compound, space group, system, method, remark, conduction band minimum below the vacuum level [eV], experiment
PbSb2O6, P-31m, "(11-20) surface, 10.8 Å film", DFT (PBE), -, 4.91, -
zinc silicon nitride (ZnSiN2), "P3m1, No. 156", "(11-20) surface, 7.6 Å film", PBEsol+D3(BJ), -, 4.16, -
BiSb3Te6, -, sheet, PBEsol+D3(BJ), doubtful, 3.48, -
Zr3S4Se2, "C2/m, No. 12", "atomically thin sheet, 2 layers", r²SCAN+rVV10, -, 5.34, -
W3S5Te, "Cm, No. 8", "atomically thin sheet, 1 layer", PBE+D3(BJ), doubtful, 3.27, -
boron nitride (BN), "Fmm2, No. 42", "atomically thin sheet, 2 layers", rev-vdW-DF2, -, 1.83, "BN (cubic, F-43m): electron affinity -0.3 eV"
ordered In0.5Ga0.5Sb, "P3m1, No. 156", "(11-20) surface, 11.1 Å film", DFT-LDA, -, 3.90, -
BAlN2, "P3m1, No. 156", "(11-20) surface, 4.3 Å film", MS2, -, 2.84, -
3C-carborundum, "F-43m, No. 216", "(110) surface, 7.7 Å film, hydrogen-capped", WC, -, 3.13, -
BiSbTe3, -, sheet, HSE06@PBE, -, 4.27, -
rhombohedral Bi, R-3m, "(0001) surface, 3.9 Å film", PBEsol+SOC, -, 3.96, -
PbCdSSe, "R3m, No. 160", "(11-20) surface, 6.1 Å film", DFT (PBEsol), -, 3.20, -
ordered Na0.5Li0.5YSe2, "C2/m, No. 12", "(010) surface, 8.1 Å film", DFT (PBEsol), -, 3.02, -
CrSiTe3, R-3, "sheet, 2 layers", r²SCAN+D3(BJ), -, 4.54, -
wurtzite InSb, P63mc, "(11-20) surface, 6.9 Å film", DFT (PBEsol), -, 4.29, InSb (F-43m): electron affinity 4.59 eV
ordered Ga0.5Al0.5N, "P3m1, No. 156", "(11-20) surface, 6.3 Å film", DFT (PBEsol), -, 3.64, -
moly disulfide (MoS2), -, atomically thin sheet, DFT (PBEsol), -, 4.36, -
palladium thiophosphate (Pd3P2S8), "P-3m1, No. 164", "atomically thin sheet, 3 layers", DFT-LDA, -, 4.80, -
yttrium monoaluminate (YAlO3), "R-3c, No. 167", "(11-20) surface, 10.6 Å film", DFT-LDA, -, 2.97, -
PtSnS4, "P2/m, No. 10", "atomically thin sheet, 1 layer", DFT-LDA, -, 5.13, -
ordered Rb0.5K0.5H, "R-3m, No. 166", "(11-20) surface, 8.3 Å film", PBE+D3(BJ), -, 0.95, -
MgZnO2, R-3m, "(11-20) surface, 8.9 Å film", PBEsol+D3(BJ), -, 3.56, -
ordered HgS0.5Se0.5, "P3m1, No. 156", "(11-20) surface, 4.3 Å film", DFT (PBE), -, 3.99, -
rutile GeO2, P42/mnm, "(100) surface, 6.6 Å film", PBE+D3, -, 6.05, -
Al2S3, R-3c, "(0001) surface, 8.2 Å film", optB86b-vdW, -, 4.73, -
WHfO4, "P-1, No. 2", "(100) surface, 5.0 Å film", DFT (PBE), -, 3.10, -
diamond-cubic germanium, -, "(111) surface, 9.9 Å film, hydrogen-capped", DFT (PBEsol), -, 4.02, -
AgLiTe, "F-43m, No. 216", "(110) surface, 4.6 Å film", PBE+D3(BJ), -, 2.94, -
chalcopyrite zinc tin diarsenide, "I-42d, No. 122", "(110) surface, 10.3 Å film", optB88-vdW, -, 4.53, -
BiTaO4, I41/amd, "(110) surface, 5.3 Å film", revPBE, -, 4.19, -
lead monosulfide (PbS), -, atomically thin sheet, DFT (PBE), -, 2.84, -
PbCdSeTe, "P3m1, No. 156", "(11-20) surface, 11.6 Å film", DFT (PBEsol), -, 3.71, -